Computed values

Calculations on TiIr3Si3Ge in Pm, #6 with GGA-PBEsol yield a DOS within ~0.2 eV of E_F of 0.484 states/eV per atom. Calculations on NbW in Cmmm, #65 (at 9 gigapascals) with GGA-PBE yield a DOS within ~0.2 eV of E_F of 0.619 states/eV per atom. With LDA (VWN)+SOC, we obtain for TaAs2 in I4/mmm a DOS within ~0.2 eV of E_F of 0.443 states/eV per atom. With r²SCAN, we obtain for PtPdNi2Si4 in Pm, #6 (biaxially strained by -1.2% in the (001) plane) a DOS within ~0.2 eV of E_F of 0.260 states/eV per atom, an elastic strain energy of 3.603 meV per atom and an average in-plane stress (σ_xx + σ_yy)/2 (tensile > 0) of -3.553 GPa. Calculations on CoNi3 in R-3m (-0.5% uniaxial strain along [0001]) with DFT-LDA yield a DOS within ~0.2 eV of E_F of 1.278 states/eV per atom, an average band velocity magnitude at E_F of 2.807 10⁵ m/s, a spin polarization near E_F of -72.51 % and a maximum local spin moment of 1.570 Bohr magnetons. Experimentally, unstrained CoNi3 (Fm-3m) has an ordered moment of 1.9 μB (for Co, neutron diffraction). Calculations on TaWN2 in Pmm2, #25 (biaxially strained by +3% in the (100) plane) with r²SCAN yield a DOS within ~0.2 eV of E_F of 0.403 states/eV per atom and an average band velocity magnitude at E_F of 4.814 10⁵ m/s. Calculations on Ru2FeSn in Fm-3m, #225 with DFT-LDA yield a DOS within ~0.2 eV of E_F of 0.830 states/eV per atom, an average band velocity magnitude at E_F of 3.006 10⁵ m/s, a spin polarization near E_F of 39.37 % and a maximum local spin moment of 2.851 Bohr magnetons. As measured, Ru2FeSn (Fm-3m) has an ordered moment of 3.16 μB (for Fe, at 15 K, by neutron diffraction, on a powder). With GGA-PBEsol, we obtain for CoPd2Si6 in Immm, #71 a DOS within ~0.2 eV of E_F of 0.196 states/eV per atom. With rVV10, we obtain for ZnGeN2 in P-6m2, #187 a DOS within ~0.2 eV of E_F of 0.439 states/eV per atom and an average band velocity magnitude at E_F of 3.233 10⁵ m/s. Calculations on W4MoC5 in Cm (at 5 GPa) with GGA-PBEsol yield a DOS within ~0.2 eV of E_F of 0.159 states/eV per atom. Calculations on CsCl-type RuAl (at 2 gigapascals) with SCAN yield a DOS within ~0.2 eV of E_F of 0.726 states/eV per atom and an average band velocity magnitude at E_F of 6.067 10⁵ m/s. Calculations on Ca3Au3SbPAs in P-6 with SCAN (remark: doubtful) yield a DOS within ~0.2 eV of E_F of 0.069 states/eV per atom. With r²SCAN, we obtain for Co3Cu2 in P3m1 a DOS within ~0.2 eV of E_F of 0.625 states/eV per atom, a spin polarization near E_F of -56.33 % and a maximum local spin moment of 1.951 Bohr magnetons. Calculations on CrTiCN in P4/mmm, #123 (-3% [100] uniaxial strain, lateral dimensions fixed) with r²SCAN (remark: not the ground state) yield a DOS within ~0.2 eV of E_F of 0.243 states/eV per atom, an average band velocity magnitude at E_F of 3.699 10⁵ m/s, a spin polarization near E_F of 52.17 % and a maximum local spin moment of 2.240 Bohr magnetons. Calculations on Co2CuAl in P4/mmm with PW91 yield a DOS within ~0.2 eV of E_F of 1.250 states/eV per atom, a spin polarization near E_F of -73.01 % and a maximum local spin moment of 0.664 Bohr magnetons. Calculations on Al2AsBi in R3m, #160 (in the unit cell of Al2SbBi) with DFT-LDA (remark: doubtful) yield a DOS within ~0.2 eV of E_F of 0.039 states/eV per atom. With GGA-PBEsol, we obtain for MoMnP2 in P-3m1, #164 a DOS within ~0.2 eV of E_F of 0.518 states/eV per atom, an average band velocity magnitude at E_F of 3.792 10⁵ m/s, a spin polarization near E_F of -1.25 % and a maximum local spin moment of 1.652 Bohr magnetons. Calculations on FeSe in P4/nmm, #129 (uniaxially strained by +3% along [110]) with r²SCAN (remark: doubtful) yield a DOS within ~0.2 eV of E_F of 0.680 states/eV per atom and an average band velocity magnitude at E_F of 2.562 10⁵ m/s. Calculations on VAsH in P3m1, #156 (in the unit cell of VAsF) with PW91 yield a DOS within ~0.2 eV of E_F of 0.458 states/eV per atom. With GGA-PBE, we obtain for Ag5AuIn2 in C222 (+0.8% uniaxial strain along [010]) (remark: doubtful: the k-mesh, or the interpolation on it, may be too coarse) a DOS within ~0.2 eV of E_F of 0.293 states/eV per atom. Calculations on VNbO4 in P-4m2, #115 with WC yield a DOS within ~0.2 eV of E_F of 0.278 states/eV per atom, a spin polarization near E_F of 81.22 % and a maximum local spin moment of 1.587 Bohr magnetons. Calculations on ordered Sr0.5Ca0.5RuO3 in I-42m, #121 (at 12 gigapascals) with GGA-PBEsol yield a DOS within ~0.2 eV of E_F of 0.651 states/eV per atom, a spin polarization near E_F of -14.63 % and a maximum local spin moment of 0.666 Bohr magnetons. With rSCAN, we obtain for Fe3Ni2 in Fmmm (+0.5% biaxial strain in the (001) plane) a DOS within ~0.2 eV of E_F of 0.742 states/eV per atom, a spin polarization near E_F of -63.71 % and a maximum local spin moment of 2.766 Bohr magnetons. When unstrained Fe0.6Ni0.4 (alloy, Fm-3m) is measured, the ordered moment is 2.44 μB (polycrystal, for Fe, 298 K, disordered, neutron scattering). Calculations on Ag2I3 in R-3c, #167 (at 1.5 gigapascals) with GGA-PBEsol yield a DOS within ~0.2 eV of E_F of 0.942 states/eV per atom.